{"compound": "Rb2KVF7", "space_group": "P4/mbm", "method": "PBE+U", "lattice constant a [Å]": 8.274, "lattice constant c [Å]": 5.924}
{"compound": "GeSiN2O", "space_group": "Cc", "system": "+1.5% biaxial strain in the (001) plane", "method": "DFT-PBEsol", "lattice constant a [Å]": 9.282, "lattice constant b [Å]": 5.733, "lattice constant c [Å]": 4.974, "density [g/cm³]": 3.632, "mean distance to the nearest neighbour [Å]": 1.705, "shortest distance from O to its first shell of neighbours [Å]": 1.635}
{"compound": "Y3Si6N11", "space_group": "P4bm", "method": "DFT-PBEsol", "lattice constant a [Å]": 9.888, "lattice constant c [Å]": 4.847, "density [g/cm³]": 4.130, "mean distance to the nearest neighbour [Å]": 1.812}
{"compound": "HfTa2NbN4", "space_group": "Cmmm", "system": "at 3 GPa", "method": "DFT-PBE", "lattice constant a [Å]": 6.264, "lattice constant b [Å]": 8.859, "lattice constant c [Å]": 3.140, "density [g/cm³]": 13.14, "mean distance to the nearest neighbour [Å]": 2.208, "shortest distance from Nb to its first shell of neighbours [Å]": 2.228}
{"compound": "AuCuSn2", "space_group": "Pmma", "system": "-1.5% uniaxial strain along [010]", "method": "DFT-PBE", "lattice constant a [Å]": 5.451, "lattice constant b [Å]": 4.160, "lattice constant c [Å]": 7.620, "density [g/cm³]": 9.572, "mean distance to the nearest neighbour [Å]": 2.720, "shortest distance from Au to its first shell of neighbours [Å]": 2.725}
{"compound": "matlockite-type BaFCl", "system": "-0.5% uniaxial strain along [110]", "method": "DFT-PBE", "lattice constant a [Å]": 4.430, "lattice constant c [Å]": 7.356, "density [g/cm³]": 4.411, "mean distance to the nearest neighbour [Å]": 2.869, "shortest distance from Ba to its first shell of neighbours [Å]": 2.678, "longest distance from Ba to its first shell of neighbours [Å]": 2.678, "observed": "unstrained BaFCl (P4/nmm): a = 4.394, c = 7.225 Å (diffraction); unstrained BaFCl (tetragonal, P4/nmm): density = 4.51 g/cm³ (291 K)"}
{"compound": "Ba2MnSnO6", "space_group": "P-3m1", "method": "DFT-PBE", "lattice constant a [Å]": 5.896, "lattice constant c [Å]": 5.273, "density [g/cm³]": 5.692, "mean distance to the nearest neighbour [Å]": 2.137, "shortest distance from Sn to its first shell of neighbours [Å]": 2.105, "longest distance from Sn to its first shell of neighbours [Å]": 2.105}
{"compound": "NbSiC2", "space_group": "P3m1", "system": "+2% biaxial strain in the (0001) plane", "method": "DFT-PBE", "lattice constant a [Å]": 3.276, "lattice constant c [Å]": 16.39, "density [g/cm³]": 4.742, "mean distance to the nearest neighbour [Å]": 1.980, "shortest distance from C to its first shell of neighbours [Å]": 1.907, "longest distance from C to its first shell of neighbours [Å]": 2.151}